Calculated properties

formula, symmetry, case, theory, remark, volume per atom [Å^3/atom], experimental value
Ta7Co6, R-3m, -, DFT-PBEsol, -, 14, -
tetragonal AuIn₂AsS₂, I4̄m2, -, PET-MAD-S 1.6+D3(BJ) (machine-learned potential), -, 25, -
tetragonal Ta₂MnCuPt₁₂, I4/mmm, under biaxial strain of -0.5% in the (001) plane, DFT-PBEsol, -, 15, -
monoclinic K₄NiPdTe₄, C2/m, -, DFT-HSE06, -, 32, -
TiNiCo2, P4/mmm, at 5 GPa, AM05, -, 11, -
orthorhombic Mg₂CuGaSe₄, Ama2, -, DFT-HSE06, -, 24, -
rhombohedral PtRu, R3̄m, -, SevenNet-l3i5 (machine-learned potential), -, 15, -
orthorhombic V₂CrRh₅, Amm2, "50% unlike-species pairs, Amm2 ordering", r²SCAN+rVV10, -, 13, -
tetragonal vanadium monoxide, P4/nmm, -, PET-OMat-S (machine-learned potential), doubtful: it relaxed to a cell whose proportions differ from the given one's by over 8%, 11, VO (Fm-3m): volume = 8.57 Å³/atom (diffraction)
tetragonal MgCd₃Ta₂Pd₁₈, I4mm, -, DFT-PBEsol, -, 15, -
monoclinic SrPb₅Te₆, C2/m, under biaxial strain of +3% in the (001) plane, DFT-HSE06, -, 36, -
monoclinic ZrScNi₇, Cm, -, SevenNet-l3i5 (machine-learned potential), -, 13, -
tetragonal ZrNb₅Ir₂, P4̄m2, -, SevenNet-l3i5 (machine-learned potential), -, 18, -
monoclinic Ga₄Al₃In₃P₄Sb₆, Cm, at p = 6 GPa, DFT-r2SCAN, -, 25, -
monoclinic NaOsOBr₄, C2/m, -, r²SCAN+D3(BJ), -, 24, -
orthorhombic Co₃Se₂, Cmcm, -, PET-OMat-S (machine-learned potential), -, 13, -
triclinic BaGa, P1̄, -, SevenNet-0 (machine-learned potential), -, 35, -
RbCaVI2Cl4, C2, spins alternating (110) planes, DFT-PBEsol, -, 33, -
tetragonal Ta₂P, I4/mcm, -, DFT-r2SCAN, -, 15, -
MgFeC2O6, R-3, -, DFT-PBEsol, -, 9, -
tetragonal AlHf₂NbO₈, I4̄m2, -, DFT-HSE06, -, 12, -
orthorhombic molybdenum diarsenide, Cmc2₁, at p = 6 GPa, DFT-PBEsol, -, 16, MoAs2 (C2) at ambient pressure: volume = 16.77 Å³/atom (diffraction)
Fe8CoNi, P3m1, -, EAM (force field), -, 12, -
rhombohedral CaLi₄Sb₂, R3̄m, -, SevenNet-0 (machine-learned potential), -, 22, -
hexagonal RhCo₇, P6̄m2, under biaxial strain of -1.2% in the (112̄0) plane, PET-OMat-S (machine-learned potential), -, 11, -
cubic CuSi, F4̄3m, -, DFT-r2SCAN, -, 18, -
cubic KReF₆, Fm3̄m, -, DFT-PBEsol, -, 23, -
monoclinic Au₃Cu₇, C2/m, uniaxial [100] strain of -1.2%, EAM (force field), -, 13, -
monoclinic NbWS₄, P2/m, -, GFN1-xTB (tight binding), -, 16, -
monoclinic HfSi₄C₄Sn, Cm, under biaxial strain of -3% in the (001) plane, DFT-PBEsol, -, 13, -
tetragonal YAlCu₂O₂Se₂, P4mm, -, MACE-MPA-0 (machine-learned potential), -, 16, -
chalcopyrite AgTlTe₂, -, -, DFT-PBEsol, -, 34, AgTlTe2 (I-4m2): volume = 29.23 Å³/atom (diffraction)